Simulation summary

- Ni₆Ga₂C (space group Fm3̄m, cubic): DFT-r2SCAN volume per atom 10.6 Å³ per atom
- SrAlB₄ (space group P6/mmm, hexagonal): DFT-r2SCAN volume per atom 10.7 Å³ per atom
- NaSn₂As₂ (space group R3̄m, rhombohedral): r2SCAN+rVV10 volume per atom 25.4 Å³ per atom; vs experiment: volume = 25.55 Å³/atom (diffraction)
- CsHgSbSe₃ (space group Cc, monoclinic): r2SCAN+rVV10 volume per atom 32.5 Å³ per atom
- KCeIO6 (space group P312): DFT-r2SCAN volume per atom 17.6 Å³ per atom
- Li₂Ca (space group Fd3̄m, cubic): DFT-r2SCAN volume per atom 28.5 Å³ per atom; vs experiment: volume = 28.94 Å³/atom (diffraction)
- Cs₂NiBr₆ (space group Fm3̄m, cubic): r2SCAN+rVV10 volume per atom 31.8 Å³ per atom
- CoNiBe2 (space group P4/mmm): DFT-r2SCAN volume per atom 8.5 Å³ per atom
- RbCrSe (space group P4/nmm, tetragonal): r2SCAN+rVV10 volume per atom 26.0 Å³ per atom
- CaYb₂Ga₂H₂ (space group I4/mmm, tetragonal): DFT-r2SCAN volume per atom 18.4 Å³ per atom
- Cd3ZnTe4 (space group I-42m): r2SCAN+rVV10 volume per atom 32.9 Å³ per atom
- NaAlVO₄F (space group C2/c, monoclinic): DFT-r2SCAN volume per atom 11.5 Å³ per atom
- LaRhPb (space group P6̄2m, hexagonal): DFT-r2SCAN volume per atom 24.0 Å³ per atom
- RbZn(CO₃)F (space group P6̄, hexagonal): DFT-r2SCAN volume per atom 13.8 Å³ per atom
- Ti₂SnAs (space group P6̄m2, hexagonal): DFT-r2SCAN volume per atom 19.6 Å³ per atom
- OsSbS (space group P21/c): DFT-r2SCAN volume per atom 18.7 Å³ per atom